DFT results

- Cs2ThCl6 (P-3m1): r2SCAN+rVV10 formation energy -2.56 eV atom⁻¹ [measured: formation enthalpy = -2128 kJ/mol (298 K, solution calorimetry in hydrochloric acid)]
- ordered Mg₀.₅Cd₀.₅Br₂ (R3̄m): optB86b-vdW formation energy -1.21 eV atom⁻¹
- GaGe₃HTe₄ (P3m1): r2SCAN+D4 formation energy -0.07 eV atom⁻¹
- ScPtAl (Pnma): r2SCAN formation energy -1.23 eV atom⁻¹